Computed values

Formula, Space group, System, experiment, Method, Result
As2Sb2Se3Te3, "R3m, no. 160", -, -, HSE12, computed E_g 0.50 eV
Mg-Ga-Sn compound Mg2Ga2Sn3, "P-1, no. 2", -, -, DFT-r2SCAN, ΔE_f 0.05 eV atom⁻¹
barium palladium nickel antimonide Ba2PdNiSb2, "P-6m2, no. 187", -, -, PBEsol+SOC, electronic DOS in a window of about ±0.2 eV centered on the Fermi energy 0.898 states/eV per atom; largest single-site spin moment (m_max) 0.187 μB; max. abs. orbital moment on a single atom 0.026 μB
Mo2Re2FeCoGa2, P-4m2, -, -, PET-OMat-S (machine-learned potential), bulk elastic modulus 225 GPa
Mn-Fe-Ni compound MnFeNi6, "P4/mmm, no. 123", at 8 GPa, -, MEAM (force field), mean atomic volume 10.8 A^3/atom
BrPPbSr, "R3m, no. 160", uniaxially strained by +1.5% along [1-100], -, rev-vdW-DF2, directionally averaged hole effective mass (harmonic mean) 0.745 m0; E_strain 0.961 meV per atom; longitudinal stress in uniaxial tension (+) or compression (−) 0.695 GPa
Ta-W-Mo compound TaW6Mo, "P4/mmm, no. 123", -, -, DFT-r2SCAN, mean atomic volume 16.1 A^3/atom
potassium hexafluoropalladate(IV), "Fm-3m, no. 225", -, -, DFT-PBEsol, static k value 6.4
Mn-Pt-Ni compound Mn3Pt4Ni, "Cmmm, no. 65", -, -, PBEsol+DMFT, largest long-lived d-shell local moment in the paramagnetic state 3.759 μB; largest instantaneous d-shell moment m_inst 3.891 μB
AsBaFeLaO6, "Cm, no. 8", -, -, DFT-r2SCAN, ΔE_f -2.43 eV atom⁻¹
Cu3Au-type Cu3Pd, -, uniaxially strained by -1.5% along [110], unstrained Cu3Pd (Pm-3m): volume 12.56 Å³/atom (diffraction), DFT-r2SCAN, mean atomic volume 12.4 A^3/atom
C2CoO6Pb, "R-3m, no. 166", -, -, DFT-r2SCAN, ΔE_f -1.38 eV atom⁻¹
C6H10N2O4, Ibam, at 4.5 GPa, -, r2SCAN+D4, computed E_g 1.53 eV
potassium cadmium germanide K2CdGe, "Cmcm, no. 63", at 2 GPa, -, DFT-HSE06, computed E_g (direct) 0.664 eV
Pt-Ni-Al compound PtNi4Al5, "P4/m, no. 83", ε_biax = -3% in the (001) plane, -, DFT-r2SCAN, electronic DOS in a window of about ±0.2 eV centered on the Fermi energy 0.385 states/eV per atom; E_strain 7.987 meV per atom; half-trace of the in-plane stress tensor (compression negative) -2.624 GPa
ordered SnSe0.75Te0.25, -, "isolated sheet, ε_biax = +1.5% in plane", -, DFT-HSE06, m_e* 0.17 m0